Simulation summary

Compound  Space group  Method  Remark  net spin moment [μB per atom]  experiment
LaCrS3  Pnma  r²SCAN  -  0.0  -
KSbSe3  P-1  optB86b-vdW  -  0.0  -
manganese monoboride (MnB)  I41/amd  PBE  -  0.8  MnB (Pnma): saturation moment per atom 0.92 μB (10 K, vibrating sample magnetometry)
Lu2Fe3Co  R-3m  r²SCAN  -  1.2  -
FeIrCl6  P-31m  r²SCAN+U+rVV10  -  0.0  -
Li2TcCl6  C2/m  r²SCAN+rVV10  the magnetic order is undecided  0.0  -
RbPdAuCl4  P4/mmm  r²SCAN  -  0.0  -
LuMnAl  P4122  r²SCAN  -  0.0  -
Li2CrVO4  P4122  r²SCAN  -  0.1  -
Sc3Ni2Al3  P-62m  PBE  -  0.0  -
CaSnO2(OH)2  P21/c  PBE  -  0.0  -
Pb2ZnF6  Aea2  r²SCAN+rVV10  -  0.0  -